Calculated properties

| Compound | Symmetry | Case | Functional | Remark | Result | expt. |
|---|---|---|---|---|---|---|
| orthorhombic AgCNS | Pnnm | - | r2SCAN | - | direction-averaged hole mass m_h (harmonic mean) 0.975 m0; 50th-percentile optical transition energy 6.645 eV | - |
| Si2SSe3 | C2/m | C2/m order with 0% unlike pairs | HSEsol | - | calculated band gap E_g 3.06 eV | - |
| AlB2-type MnB2 | P6/mmm | - | MS-PBEl | not the ground state | atomic volume 7.5 Å³ per atom | volume 7.92 Å³/atom (diffraction) |
| ZnTaNi2 | P4/mmm | - | PBEsol | - | elastic-constant Debye temperature T_D 356.2 K | - |